Computed values

When Pt2Cu3Al5 intermetallic in P4/mmm is calculated with hybrid DFT (HSE06), the computed band gap is 0.0 eV.
When magnesium beryllium selenide (MgBeSe2) in I-42d is calculated with CAM-B3LYP, the computed band gap is 6.5 eV.
When chromium aluminum sulfide (CrAl2S4) in P-1 is calculated with hybrid DFT (HSE06) (remark: doubtful), the computed band gap is 1.8 eV.
We ran rVV10+SOC on VPtS2Se2 in Pm and found that its computed band gap is 0.0 eV.
We ran hybrid DFT (HSE06) on BaSbO3 in C2/m (remark: doubtful: the k-points may have missed a band edge, or a crossing of bands) and found that its computed band gap is 1.5 eV. When BaSbO3 (breathing-distorted cubic perovskite, Fm-3m) is measured, the smallest direct gap is 2.54 eV (powder, 300 K, diffuse reflectance spectroscopy).
We ran HSE03 on SrYMg4Pt2 intermetallic in Amm2 (+2% strain along [100], no Poisson relaxation) and found that its computed band gap is 0.0 eV.
We ran DFT (r2SCAN) on Kr in P63/mmc and found that its computed band gap is 8.1 eV. Experiment gives Kr (solid, Fm-3m) a band gap of 11.61 eV.
We ran DFT (PBEsol) on palladium gold telluride (Pd2AuTe6) in P-31c and found that its computed band gap is 0.0 eV.
We ran AM05 on indium manganese gallium chloride (InMnGaCl6) in P312 (non-spin-polarized) and found that its computed band gap is 0.0 eV.
When Al5N3PAs in R3m (pressure: 10 GPa) is calculated with mBEEF, the computed band gap is 0.0 eV.
We ran hybrid DFT (HSE06) on lutetium scandium aluminum nitride (Lu3Sc3Al2N) in Fmm2 and found that its computed band gap is 0.0 eV.
We ran PBEsol+DMFT on FePtCuNi2 intermetallic in Cm (R3m ordered phase, 40% dissimilar pairs) and found that its computed band gap is 0.0 eV.
We ran GW (G₀W₀@PBEsol) on RbLaO2 in R-3m and found that its computed band gap is 4.8 eV.
When Sn3HfS3Se5 in P3m1 is calculated with r2SCANh, the computed band gap is 1.5 eV.
We ran EV93 on Mg2HfAu2Ga2 intermetallic in R-3m and found that its computed band gap is 0.0 eV.
When vanadium rhodium telluride (VRhTe) in F-43m is calculated with PBEsol+SOC, the computed band gap is 0.0 eV.